PBE run on ordered Hf0.125Ti0.875Si (No. 6), neutral Si vacancy (VSi) (site 7 of 8), calculated in a cell of 32 atoms finished: near-Fermi-level density of states (DOS, window half-width ≈ 0.4 eV) = 0.533 states/eV per atom
LDA run on CsKO(110) surface (No. 216), film 11.7 angstroms in thickness finished: surface energy σ = 0.25 J/m²
PBEsol run on VSe (No. 194) finished: cell volume per atom = 16.6 Å³/atom [experiment: volume 16.59 Å³/atom (diffraction)]
PBE+D3(BJ) run on In3GaTe2Se2 (No. 156), As-on-Te substitution (AsTe) (next to 3 Ga), on 1 of 8 sublattice sites finished: ΔE_sub = 0.68 eV
PBE run on Ba2ZrNbO6 (No. 123), N-on-O substitution (NO) (next to 2 Nb), on 1 of 24 sublattice sites (remark: doubtful) finished: ΔE_sub = 2.57 eV
PBE run on GeTe, 2D form finished: electron affinity (EA) = 3.37 eV
PBEsol run on Si5C3Ge2 (No. 8), P-on-Si substitution (PSi) (site 5 of 5), on 1 of 15 sublattice sites finished: ΔE_sub = 0.44 eV
rev-vdW-DF2 run on W3S3TeSe2 (No. 8) (remark: without LO-TO splitting) finished: top zone-centre optical mode = 400 cm^-1
r2SCAN run on Ti2Pd3 (Cmcm), (001) surface, 9.3 Å film (remark: doubtful: it includes the strain energy of another functional's geometry) finished: surface energy σ = 1.68 J/m²
r2SCAN+rVV10 run on WTaSe3Te (No. 156), neutral W vacancy (VW), calculated in a cell of 24 atoms finished: near-Fermi-level density of states (DOS, window half-width ≈ 0.4 eV) = 0.747 states/eV per atom
PBEsol run on Ti2Sn (P63/mmc), (11-20) surface, 7.0 Å film finished: surface energy σ = 1.60 J/m²
HSE03 run on CdMgO2 (R-3m), (10-10) surface, 4.5 Å film finished: calculated VBM–CBM gap = 0.22 eV
PBE run on HfSSe, neutral Se vacancy (VSe) in a sheet, calculated in a cell of 36 atoms (remark: doubtful) finished: total spin moment ms of the cell = 0.484 μ_B, largest single-site spin moment (m_max) = 0.039 μ_B
PBEsol run on CsCl-type SiRu (No. 221) finished: cell length a = 2.910 Å [experiment: a = 2.9 Å (α, CsCl type)]
r2SCAN run on laurite (RuS2), (001)-oriented surface, film 5.6 angstroms in thickness finished: electron affinity (EA) = 4.03 eV
PBEsol run on CuBiOTe(100) surface (No. 129), film 6.0 angstroms in thickness (remark: doubtful) finished: near-Fermi-level density of states (DOS, window half-width ≈ 0.2 eV) = 0.153 states/eV per atom
LDA run on theta-CuGa2(001) surface (No. 123), film 5.8 angstroms in thickness (remark: doubtful: it includes the strain energy of another functional's geometry) finished: surface energy σ = 1.17 J/m²
rev-vdW-DF2 run on Mg2CdSnO4 (Pm), Ga substituting for Mg (site 1 of 2), 1 in 8 finished: cell length a = 3.541 Å, b-axis lattice constant = 3.996 Å, cell length c = 7.483 Å, mean dopant-site bond length (CN = 5) = 1.976 Å, ΔV/V (per-atom volumes) = 1.604 %
PBEsol run on Cd2MgZnTe4 (No. 82) finished: enthalpy of mixing ΔH_mix from the I-42d end members CdZnTe2 and CdMgTe2 = 4.002 meV per atom
PBEsol run on L12 CeAl3(111) surface, film 19.9 angstroms in thickness (remark: doubtful) finished: near-Fermi-level density of states (DOS, window half-width ≈ 0.2 eV) = 1.595 states/eV per atom
r2SCAN run on Y2CH2 (No. 164), N-on-C substitution (NC), on 1 of 6 sublattice sites finished: near-Fermi-level density of states (DOS, window half-width ≈ 0.4 eV) = 0.140 states/eV per atom
PBE+D3(BJ) run on HfSe2 (No. 164), neutral Se vacancy (VSe), biaxially strained by -1.5% in the (0001) plane, cell of 27 atoms finished: average outward displacement of the defect's nearest neighbors = 0.281 Å, largest atomic shift in the host crystal = 0.281 Å
PBEsol run on TaNb2N3(010) surface (No. 8), film 4.4 angstroms in thickness finished: surface energy σ = 3.33 J/m²
PBEsol run on NiAl (No. 166) finished: formation enthalpy = -0.42 eV/atom [experiment: NiAl (Pm-3m): formation enthalpy -121 kJ/mol]
r2SCAN run on Cd2ZnSeTe2 (No. 44) finished: cell length a = 4.410 Å, b-axis lattice constant = 4.444 Å, cell length c = 18.83 Å, density ρ = 5.619 g/cm3, average nearest-neighbor distance = 2.671 Å, smallest interatomic separation = 2.538 Å
PBEsol run on Cs4Au6S5 (No. 157), neutral S vacancy (VS) (3-fold site), 30-site supercell, all Δμ = 0 relative to the elemental phases finished: formation energy = 1.57 eV
MACE-MPA-0 (machine-learned potential) run on SrCaRu2O6 (No. 121) (remark: doubtful: the cell and its end members may not have kept one structure) finished: enthalpy of mixing ΔH_mix from the I4/mcm end members SrRuO3 and CaRuO3 = -0.203 meV per atom
PBE run on TaNbO5 (No. 12), neutral Ta vacancy (VTa), 28-site supercell, all Δμ = 0 relative to the elemental phases (remark: doubtful) finished: formation energy = 17.17 eV
LDA run on Mg3Cu3As4 (No. 215), neutral antisite Mg on the Cu sublattice (MgCu), calculated in a cell of 40 atoms finished: near-Fermi-level density of states (DOS, window half-width ≈ 0.4 eV) = 0.422 states/eV per atom
PBE run on KAu5 (No. 191) finished: cell length a = 5.814 Å, cell length c = 4.521 Å [experiment: a = 5.663, c = 4.483 Å (diffraction)]
PBE run on Cd2Sn2AsP3 (No. 5), In-on-Cd substitution (InCd), on 1 of 8 sublattice sites (remark: doubtful) finished: ΔE_sub = 0.31 eV
PBE run on Mg2CdZnO4 (P4mm), neutral Zn vacancy, 32-atom cell, from the pure elements finished: formation energy = 3.41 eV